Within r²SCAN, Ru$_3$Rh in R$\bar{3}$m is found to have a mass per unit volume of 12.43 g/cm³, a formation energy with respect to competing phases of 5 meV per atom, a cohesive energy E$_c$ of 6.07 eV atom⁻¹ and a density of states at the Fermi level of 0.88 per eV per atom.
K$_2$Sr$_7$Te$_8$ in P$\bar{3}$m1 was studied in vdW-DF-cx, where its formation energy per atom equals -1.61 eV atom⁻¹.
Within r²SCAN, thiospinel Ni$_2$CoS$_4$ is found to have a bulk modulus of 88 GPa.
SrTaN$_2$ in P2$_1$/m was studied in r2SCAN+rVV10, where its net magnetization equals 0.00 μB per atom.
AgZnSiO$_2$(BO$_3$) in I$\bar{4}$ was studied in r²SCAN, where its mass per unit volume equals 3.59 g/cm³, its formation energy with respect to competing phases equals 105 meV per atom and its cohesive energy E$_c$ equals 5.30 eV atom⁻¹.
Cs$_3$Ca$_2$F$_7$ in I4/mmm was studied in r2SCAN+rVV10, where its bulk modulus equals 47 GPa.
KBC$_7$ in Pm was studied in r²SCAN, where its volume per atom equals 13.1 Å3/atom.
Within r²SCAN, the (1 0 $\bar{1}$) facet of LiMgMnIn$_{13}$GaAs$_{16}$ in P1 is found to have an adsorption energy of intact H$_2$O (r²SCAN) of -0.79 eV.
Within r²SCAN, pyrochlore Tl$_2$Mn$_2$O$_7$ is found to have a bulk modulus of 203 GPa.
NaLa$_2$Sb$_3$O$_{11}$ in Pn$\bar{3}$ was studied in a learned potential, on slabs that it relaxed and DFT didn't, where its ⟨γ⟩_Wulff (MLIP-relaxed slabs, not DFT-relaxed) equals 1.41 J m⁻², its area fraction of the dominant facet family in the Wulff shape (MLIP-relaxed slabs, no DFT relaxation) equals 68 %, its flatness of the equilibrium crystal shape from slabs relaxed with a machine-learning potential rather than DFT equals 1, its equilibrium crystal shape (ECS) elongation from MLFF-relaxed slabs without DFT relaxation equals 1 and its Wulff shape sphericity (MLIP-relaxed slabs, no DFT relaxation) equals 0.97.
Within r²SCAN, Ni2InAl in Fm-3m is found to have a volume per atom of 13.5 Å3/atom.
Within r²SCAN, the (0 2 1) facet of Pr$_2$TiN$_3$ in C2/c is found to have a surface energy γ of 1.26 J m⁻².
The (11$\bar{2}$0) facet of PtRuP$_8$F$_{24}$ in R3m was studied in r2SCAN+rVV10, where its surface energy γ equals 0.07 J m⁻².
Ge2O3(TeO3) in P31m was studied in r²SCAN, where its calculated smallest direct band-gap energy E$_g$,dir equals 2.65 eV.
rutile CrO2 in P42/mnm was studied in PBEsol, where its volume per atom equals 9.3 Å3/atom. Experiment gives it a volume of 9.50 Å³/atom (diffraction).
Within r²SCAN, CsKGa$_2$O(BO$_3$)$_2$ in P$\bar{3}$1c is found to have a net magnetization of 0.00 μB per atom.
The (0 0 1) facet of TaIBr$_3$ in C2/m (against: TiO2) was studied in r2SCAN+rVV10, where its semilocal IP equals 6.13 eV and its electron affinity E$_{ea}$ calculated with a semilocal XC functional equals 4.97 eV.
Within r²SCAN, the (100) surface of Ba2GaTaO6 in Fm-3m is found to have a surface energy γ of 1.24 J m⁻².
Within r2SCAN+rVV10, CuIrTe$_4$ in P2/m is found to have a calculated E$_g$ of 0.00 eV.
Hf$_2$TaCl in R$\bar{3}$m was studied in r2SCAN+rVV10, where its volume per atom equals 20.7 Å3/atom.
The (101) surface of Y2Rh2Si in C2/c was studied in r²SCAN, where its surface energy γ equals 1.35 J m⁻².
Within r2SCAN+rVV10, NaPbLaIr$_6$B$_7$N$_7$Te$_{12}$ in P3 is found to have a formation energy per atom of -0.79 eV atom⁻¹.
Cu$_3$Ni$_{16}$O$_{19}$ in R3 (ion: O, by: vacancy, directions: 1) was studied in r2SCAN+U (on a learned potential's structures, which DFT didn't relax again where its forces were small, with any size correction from that potential's own relaxations) (remark: here with no correction for the supercell's size), where its V_O hopping barrier E$_{mig}$ for the easiest percolating pathway equals 4.43 eV.
CsSiTe$_2$ in P4$_2$/nmc was studied in r²SCAN, where its modulus of rigidity equals 4 GPa and its Young's modulus of elasticity equals 9 GPa.